Computed values

Crystal; Symmetry; Case; Method; Average volume per atom [A^3/atom]; observed
PbCdNiFe; P4mm; -; SevenNet-l3i5 (machine-learned potential); 17.4; -
MgMnO2; C2/m; -; DFT-r2SCAN; 10.0; -
Zr2HfS5Se; P3m1; -; PET-OMat-S+D3(BJ) (machine-learned potential); 22.2; -
W3MoO12; Pmm2; +3% uniaxial strain along [001]; PET-OMat-S (machine-learned potential); 14.6; -
CaF2-type Ga2Pt; -; -; DFT-PBE; 18.1; volume = 17.21 Å³/atom (diffraction)
WS3; I4/mcm; at 3 GPa; DFT (LDA); 20.1; -
TaZrSi2; Pmmn; -; DFT-PBE; 17.2; -
CuBa2HgO4; P4/mmm; -; MACE-MPA-0 (machine-learned potential); 19.0; -
TiScLa2O6; Fm-3m; -; LAK; 13.2; -
ZrSSe; P63mc; at 1 GPa; rev-vdW-DF2; 23.0; -
Ti2YLaO6; Fm-3m; -; DFT-PBEsol; 11.6; -
NiRuSi2; P21; -; DFT-PBE; 12.3; -
dolomite-type BaB2TiO6; R-3; -; DFT-PBEsol; 12.0; volume = 11.92 Å³/atom (diffraction)
Mg2HgZnS4; Cm; -; DFT-PBEsol; 22.4; -
ordered Sn0.5Ge0.25Si0.25; P3m1; +2% uniaxial strain along [0001]; DFT (LDA); 27.7; -
Hf2EuBaO6; P4/mmm; -; DFT-PBEsol; 14.0; -
A15 V3As; -; +0.5% biaxial strain in the (110) plane; DFT-r2SCAN; 13.1; -
Ge4SSe3; Pm; -; rev-vdW-DF2; 22.8; -
CrNbF6; I4/mmm; +3% biaxial strain in the (001) plane; DFT-r2SCAN; 17.9; unstrained CrNbF6 (I4/mmm): volume = 16.22 Å³/atom (293 K, diffraction)
Nb3CoS6; P6322; +1.5% biaxial strain in the (0001) plane; DFT-PBEsol; 16.3; -
tantala; I4/mmm; -; DFT-PBE; 19.1; Ta2O5 (Pmmm): volume = 12.73 Å³/atom (diffraction)
bcc indium; -; -; DFT-PBE; 28.1; In (I4/mmm): volume = 26.02 Å³/atom (diffraction)
praseodymium cuprate; I4/mmm; -2% uniaxial strain along [100]; DFT-PBEsol; 12.7; unstrained Pr2CuO4 (I4/mmm): volume = 13.69 Å³/atom (diffraction)
chalcopyrite magnesium germanium phosphide; -; -; DFT (LDA); 21.5; -
ZrHfCN; R3m; +2% biaxial strain in the (0001) plane; DFT-PBE; 12.7; -
Sc3Al2N5; R-3m; +0.75% uniaxial strain along [11-20]; PET-OMat-S (machine-learned potential); 10.3; -
NiCoO2; P2/m; +0.8% biaxial strain in the (100) plane; PET-OMat-S (machine-learned potential); 9.7; -
ordered Ba0.5Sr0.5ZrO3; P4/mmm; +2.4% uniaxial strain along [001]; DFT-PBE; 15.0; -
Fe3RuC4; R3; -1.5% biaxial strain in the (11-20) plane; DFT (LDA); 8.4; -
V4MoN5; R-3m; at 8 GPa; rSCAN; 8.7; -
SnAgAu2; P-6m2; -; DFT-PBEsol; 21.2; -
gallium sesquisulfide; R-3c; -; DFT-PBE; 18.8; Ga2S3 (Cc): volume = 21.34 Å³/atom (294 K, diffraction)